LDA gives InScZnO4 (space group R3m) a lattice constant a of 3.361 Å and a lattice constant c of 26.04 Å.
GGA-PBEsol predicts that the PbCdSTe(11-20) surface (space group R3m) (slab thickness = 8.5 Å) has a computed band gap of 1.7 eV.
PBE+D3(BJ) gives PbSnI4 (space group R-3m) a formation energy of -0.9 eV per atom.
PBE+D3(BJ) gives a sheet of diniobium pentoxide (Nb2O5) (space group P2_1/m) (layer number N = 1) a computed smallest direct gap of 2.896 eV. Experimentally, bulk Nb2O5 (orthorhombic, Pbam) has a band gap of 3.5 eV.
r²SCAN predicts that ordered ZnSe0.5Te0.5 (space group P2) has a volume of 23 Å³ per atom.
optB88-vdW predicts that a sheet of HfZrSe2Te2 (space group P2/m) (1 layer) has a work function of 5.1 eV.
LDA predicts that the bcc elemental iron(001) surface (slab thickness = 9.9 Å) has a work function of 3.8 eV. In the lab, it shows a work function of 4.67 eV ((001) face).
r2SCAN+D3(BJ)-ATM predicts that Sc3In5BAl3N12 (space group P31m) has a volume of 13 Å³ per atom.
r²SCAN gives the (010) surface of barium diselenide (BaSe2) (space group C2/c) (slab thickness = 7.2 Å) an electron affinity of 2.9 eV.
PBEsol+SOC predicts that the LaPd2Ge2(100) surface (space group I4/mmm) (slab thickness = 6.6 Å) has a density of states within about 0.2 eV of the Fermi level of 0.884 states/eV per atom.
rev-vdW-DF2 gives the Au_Ni defect in RuNiAl2 (space group Fm-3m) (1 in every 8 substituted) a density of states within about 0.4 eV of the Fermi level of 0.414 states/eV per atom.
PET-OMAD-S (machine-learned potential) predicts that the (101) surface of ditantalum silicide (Ta2Si) (space group I4/mcm) (slab thickness = 9.7 Å) has a surface energy of 2.7 J/m².
LDA gives the (11-20) surface of SbAs (space group R3m) (14.2 Å film) an ionization energy of 4.7 eV.
AM05 predicts that the Pb_Al defect in C15 CaAl2 (space group Fd-3m) (1 in every 32 substituted) has a density of states within about 0.4 eV of the Fermi level of 0.489 states/eV per atom.
AM05 predicts that the Sb_Se defect (site 1 of 3) in ordered W0.75Mo0.25S1.25Se0.75 (space group P3m1) (1 in every 9 substituted) (remark: doubtful: the moment doesn't fit the electron count, so bands are partly filled on this k-mesh) has a net spin moment of the cell of 0.744 μB and a largest spin moment on one atom of 0.172 μB.
PET-MAD-S 1.6 (machine-learned potential) predicts that rock-salt columbium carbide (space group Fm-3m) has a bulk modulus of 213 GPa. When it is measured, the bulk modulus is 320 GPa (298 K, isothermal).